Computed values

formula & space group & case & measured & theory & remark & volume per atom [A^3/atom] \\
\hline
PtAl2 & I4/mmm & -1% biaxial strain in the (001) plane & unstrained PtAl2 (Fm-3m): volume = 17.20 Å³/atom (diffraction) & DFT (r2SCAN) & - & 15 \\
Au2CuSn3 & C2/m & -1.2% biaxial strain in the (100) plane & - & BLYP & - & 24 \\
Mg2ZrSnO6 & I4/m & - & - & rigid-ion Morse (force field) & - & 12 \\
Pb2TeSe & Pmc21 & - & - & rVV10 & - & 34 \\
AgNbO3 & C2/c & - & AgNbO3 (Pbcm): volume = 12.15 Å³/atom (292 K, diffraction) & PET-OMAD-S (machine-learned potential) & - & 16 \\
Sr2SnZrO6 & Pmm2 & at 4 gigapascals & - & DFT (PBEsol) & - & 13 \\
FeCo2Ni & Cmmm & -1% biaxial strain in the (001) plane & - & DFT (PBE) & - & 11 \\
Cd2TiSnO6 & R3 & under biaxial strain of +1.6% in the (0001) plane & - & DFT (PBEsol) & - & 13 \\
LaAuCdCu & F-43m & at 8 gigapascals & - & DFT (PBEsol) & - & 19 \\
rock-salt TiN & Fm-3m & +2.4% biaxial strain in the (001) plane & unstrained TiN (Fm-3m): volume = 9.51 Å³/atom (diffraction) & GFN1-xTB (tight binding) & - & 9 \\
MgZnSi2O6 & R3 & - & - & MACE-MPA-0+D3(BJ) (machine-learned potential) & - & 9 \\
Ba3Ti2O7 & Fmm2 & +2% biaxial strain in the (001) plane & - & rigid-ion Morse (force field) & doubtful & 15 \\